Computed values

Task: estimate the r2SCAN result for Ba₃Ga₃SbSi₂O₁₄ (space group P321).
Answer: V/N 14.2 Å³/atom

When Sc2Si2O7 (C2/m) is measured, the volume is 11.47 Å³/atom (diffraction).
Task: estimate the r2SCAN+rVV10 result for thortveitite (Sc₂Si₂O₇).
Answer: V/N 11.4 Å³/atom

Q: What does r2SCAN+rVV10 give for Sc5ZrN4 (space group C2/m)?
A: The V/N is 14.0 Å³/atom.

Q: What does r2SCANh give for Cu₁₆Zn₈Sn₇CS₃₂ (space group Cm)?
A: The V/N is 19.3 Å³/atom.

Experimentally, CuInS2 (I-42d) has a volume of 21.04 Å³/atom (diffraction).
Q: What does r2SCAN give for chalcopyrite CuInS2 (space group I-42d)?
A: The V/N is 21.2 Å³/atom.

Q: What does r2SCAN give for Ru₆₃Cu (space group Fmm2)?
A: The V/N is 13.5 Å³/atom.

Task: estimate the r2SCAN+rVV10 result for Sn₂Se₃ (space group P-3m1).
Answer: V/N 26.1 Å³/atom

Task: estimate the HSEsol result for BaHgGeTe₄ (space group Ama2).
Answer: V/N 35.8 Å³/atom

Q: What does HSEsol give for BeZnGe₂Sb₄ (space group I-42m)?
A: The V/N is 26.1 Å³/atom.

Task: estimate the r2SCAN result for Ca₃GeSi₂O₉ (space group C2/c).
Answer: V/N 13.5 Å³/atom

When Li2VSiO5 (P4/nmm) is measured, the volume is 9.98 Å³/atom (293 K, diffraction).
Q: What does r2SCAN give for Li2VSiO5 (space group P4/nmm)?
A: The V/N is 9.9 Å³/atom.

Task: estimate the r2SCAN result for Sr₂Mg₂Al₁₅ (space group R-3m).
Answer: V/N 19.4 Å³/atom

Q: What does r2SCANh give for Mg₂ZnTe₃ (space group Cc)?
A: The V/N is 31.9 Å³/atom.

As measured, CaCl2 (Pnnm) has a volume of 28.09 Å³/atom (diffraction).
Task: estimate the r2SCAN result for SrI2-type CaCl₂.
Answer: V/N 25.1 Å³/atom

Q: What does r2SCAN give for Sc5ZrCu4 (space group P4mm)?
A: The V/N is 18.4 Å³/atom.

Task: estimate the r2SCAN result for Sc₅MnRh₆ (space group Immm).
Answer: V/N 16.1 Å³/atom